With r2SCAN+rVV10, we obtain for CaTe (P63/mmc) a volume of 39.3 Å³ per atom. When CaTe (Fm-3m) is measured, the volume is 31.93 Å³/atom (diffraction). With RPBE, we obtain for the orthorhombic Ni4YGe (010) surface (Cmmm, orthorhombic) an adsorption energy of whole N2 in RPBE of -0.19 eV. Calculations on delta′-Ti2N (I41/amd, tetragonal) with DFT (PBEsol) yield a volume of 12.3 Å³ per atom. When it is measured, the volume is 12.58 Å³/atom (diffraction). Calculations on cubic Sn3Mg5P6Te2 (I-43m, cubic) with HSE06 hybrid DFT yield a computed band gap of 1.81 eV. With r2SCAN meta-GGA, we obtain for the orthorhombic CoTcThSi2 (100) surface (Cccm, orthorhombic) a work function of 2.47 eV. Calculations on monoclinic In23EuAs8Se23Br (Cm, monoclinic) with r2SCAN+rVV10 (remark: the magnetic order is undecided) yield a largest atomic moment of 6.80 μB, a magnetisation of 0.05 T and a lead of parallel spins over the best other order of 0.0 meV per magnetic atom. Calculations on orthorhombic Ga2Zn6HgS9Cl2 (Imm2, orthorhombic) with r2SCAN+rVV10 yield a density of 4.26 g/cm³, an energy above competing phases of 22 meV/atom and a cohesive energy of 3.28 eV/atom. With r2SCAN meta-GGA, we obtain for orthorhombic RhSiP (Pmn21, orthorhombic) a bulk modulus of 176 GPa. With derived from HSE06, and from the study of self-trapping (r2SCAN, with the carrier's self-interaction removed), with any spin-orbit correction, we obtain for rhombohedral Y3TlO6 (R-3, rhombohedral) a computed band gap, with any spin-orbit shift, less the depth of the self-trapped electron's level of 1.86 eV. Calculations on Gd3BiO3 (C2/m) with HSE06 hybrid DFT yield a computed least direct gap of 0.96 eV. With r2SCAN meta-GGA, we obtain for Zn2(NH2)F3 (Cmcm) a shear modulus of 9 GPa and a Young's modulus of 24 GPa. With r2SCAN meta-GGA, we obtain for a dilute O solute in rhombohedral ZrYN2 (R-3m, rhombohedral) a heat of solution of O on N's site of -5.71 eV, a heat of solution of O on N's site at saturation of 0.63 eV and a change of volume by one atom of O on N's site of -0.2 Å³. With r2SCANh, we obtain for triclinic Mo6La3PbO24 (P1, triclinic) a computed band gap of 2.13 eV. With HSE06 with spin-orbit coupling where it matters, averaged at 300 K, over all directions, we obtain for orthorhombic BeZnMg2Te4 (Pmn21, orthorhombic) (carriers: holes) a mean hole mass in HSE06 of 0.61 mₑ. With r2SCAN meta-GGA, we obtain for monoclinic ZrNa2O3 (C2/c, monoclinic) a bulk modulus of 92 GPa. With r2SCAN meta-GGA, we obtain for orthorhombic Ta2Hf2Ba2RbCsO12 (Amm2, orthorhombic) a density of 7.62 g/cm³, an energy above competing phases of 50 meV/atom and a cohesive energy of 6.63 eV/atom.